Formula & Space group & System & Functional & Calculated band-gap energy [eV] & measured \\
\hline
Sn$_3$Si$_3$C$_4$Ge$_2$ & No. 8 & (001) plane strained biaxially by -0.8% & DFT-r2SCAN & 0.00 & - \\
chalcostibite CuSbS$_2$ & No. 62 & - & M06-2X & 4.27 & optical gap 1.4 eV (taken as an indirect edge, at an unstated temperature, by diffuse reflectance, on a powder) \\
LuHfNi$_2$Ga$_4$ & No. 38 & - & PBEsol+DMFT & 0.00 & - \\
C$_2$H$_4$N$_2$Se$_2$ & No. 14 & - & GW (G₀W₀@HSE06) & 3.89 & - \\